With DFT (PBEsol), we obtain for the Y_i[0] defect in β-Y2Si2O7 (C2/m, #12) (33-atom cell, from the pure elements) a ΔE_f of 3.8 eV.
With PBE+D3(BJ), we obtain for SbI3 (P-31m, #162) a cell parameter a of 7.372 Å and a cell parameter along the c axis of 6.885 Å.
With DFT (PBE), we obtain for the (10-10) surface of InGa5P3As3 (P31m) (12.0 Å film) an electron affinity of 3.9 eV.
With DFT (PBEsol), we obtain for the (001) facet of CaMgO4 (P21/c, #14) (5.2 Å film) a surface formation energy of 0.7 J/m^2.
Calculations on the (001) facet of InTe (Fm-3m, #225) (15.7 Å film) with DFT (PBE) yield an average nearest-neighbor distance ⟨d_NN⟩ of 3.108 Å, a distance between the top and bottom atomic planes of the slab of 13.14 Å and a shortest interatomic contact of 3.055 Å.
With hybrid DFT (HSE06), we obtain for a sheet of BiIn2SbTe6 (remark: doubtful) an IP of 5.4 eV.
Calculations on KCuNb2O6 (R32, #155) with SevenNet-0 (machine-learned potential) yield a highest Γ-point phonon frequency of the simulation cell of 840.0 1/cm.
With PET-MAD-S 1.6 (machine-learned potential), we obtain for the Va_Si[0] defect (site 1 of 7) in Si7C (C2/m, #12) (32-atom cell, Si-rich) a ΔE_f of 2.1 eV.
With DFT (PBE), we obtain for PbAl2 (P-3m1, #164) an average volume per atom of 23 Å3/atom.
Calculations on the Au_Pd defect in face-centered cubic Pd (1 in 27) with DFT (PBE) (remark: doubtful: it includes the strain energy of another functional's geometry) yield a substitutional energy of -0.1 eV.
With DFT (PBEsol), we obtain for AlSb (F-43m, #216) (remark: doubtful) a static relative permittivity of 13. Measurements on it find a static permittivity of 12.04.
With DFT (LDA), we obtain for the O_i[0] defect in K2TaNbO6 (P4/mmm, #123) (30-atom cell) a largest host-atom relaxation distance of 0.313 Å.
With PBE+D4, we obtain for the (11-20) facet of Al2PAs (R3m, #160) (5.9 Å film) an electron affinity of 5.1 eV.
With PBEsol+D3, we obtain for PbHgSe2 (R3m) (remark: doubtful: it includes the strain energy of another functional's geometry) a formation energy per atom of -0.1 eV atom⁻¹.
Calculations on chalcopyrite AgAlS2 with DFT (r2SCAN) yield a cell parameter a of 5.724 Å and a cell parameter along the c axis of 10.34 Å. In experiments on AgAlS2 (I-42d), a = 5.707, c = 10.28 Å (chalcopyrite, 298 K).
Calculations on normal spinel Mg2SnO4 with DFT (PBEsol) yield a bulk modulus B_0 of 152 GPa.